Calculated properties

Within DFT-r2SCAN, MgAg2 in Fd-3m is found to have an energy of formation of -0.05 eV/atom.
YFe3 in R-3m was studied in DFT-PBE, where its density of states within about 0.4 eV of the Fermi level equals 1.012 states/eV per atom, its spin polarisation near the Fermi level equals -18.13 % and its largest spin moment on one atom equals 2.221 μB. As measured, it has an ordered moment of 1.77 μB (polycrystal, for Fe, 2 K, mean over Fe sites).
ordered AlP0.5Sb0.5 in No. 115 (+3.6% shear strain between [110] and [001]) was studied in DFT-PBEsol, where its lowest optical phonon at the zone centre (negative if imaginary) equals 90.32 cm⁻¹.
rutile CrO2 in No. 136 (started as rutile) was studied in DFT-PBE, where its net moment equals 0.67 μB/atom. Experiment gives it a saturation moment per atom of 0.667 μB (0 K).
Pd2NiCu2 in P4/mmm was studied in DFT-PBE, where its largest spin moment on one atom equals 0.640 μB.
CoFe in No. 187 (-0.5% biaxial strain in the (0001) plane) was studied in DFT-r2SCAN, where its density of states within about 0.2 eV of the Fermi level equals 0.987 states/eV per atom, its mean Fermi velocity equals 3.250 10⁵ m/s, its spin polarisation near the Fermi level equals -74.13 %, its largest spin moment on one atom equals 2.796 μB, its energy relative to the unstrained cell equals 0.857 meV/atom and its mean in-plane stress, positive in tension equals -2.379 GPa. When unstrained Fe0.5Co0.5 (B2, Pm-3m) is measured, the ordered moment is 3 μB (for Fe, ordered alloy, approximate value, polarised neutron diffraction).
Within DFT-PBEsol, alpha-Hf is found to have a density of states within about 0.2 eV of the Fermi level of 0.818 states/eV per atom and a mean Fermi velocity of 3.524 10⁵ m/s.
Within DFT-PBE, GaN3ScY in No. 107 (remark: doubtful: it includes the strain energy of another functional's geometry) is found to have an energy of formation of -1.08 eV/atom.
ordered Si0.5Ge0.25Sn0.25 in No. 115 (+0.5% biaxial strain in the (110) plane) was studied in DFT-r2SCAN, where its strain normal to the (110) plane equals -0.384 %.
A two-dimensional crystal of NaSbSeTe (+2.4% uniaxial strain along a shortest lattice vector, other dimensions held) was studied in RPBE, where its hole mass (harmonic mean over directions) equals 0.297 m_e, its energy relative to the unstrained cell equals 2.788 meV/atom and its uniaxial stress, positive in tension equals 1.482 N/m.
ordered NaTa0.5Nb0.5O3 in No. 146 (-0.5% uniaxial strain along [0001]) was studied in HSE06@PBE, where its calculated smallest direct gap equals 4.542 eV.
Within DFT-PBE, Ba2O6TaV in No. 123 is found to have a net moment of 0.18 μB/atom.
ordered CrW0.5Mo0.5N2 in No. 156 (-2.4% biaxial strain in the (0001) plane) was studied in DFT-PBEsol (remark: doubtful), where its density of states within about 0.4 eV of the Fermi level equals 0.552 states/eV per atom, its energy relative to the unstrained cell equals 25.52 meV/atom and its mean in-plane stress, positive in tension equals -19.64 GPa.
Within DFT-PBEsol, C2SiTi in No. 186 (+1.5% biaxial strain in the (0001) plane) (remark: without LO-TO splitting) is found to have a top optical phonon of 787 cm-1.
Sb2O3 in Pccn (+4.5% biaxial strain in the (001) plane, other dimensions held) was studied in DFT-PBEsol (remark: doubtful), where its energy relative to the unstrained cell equals 13.13 meV/atom.
SrAl2TiO6 in I-42m was studied in DFT-HSE06, where its calculated smallest direct gap equals 3.080 eV.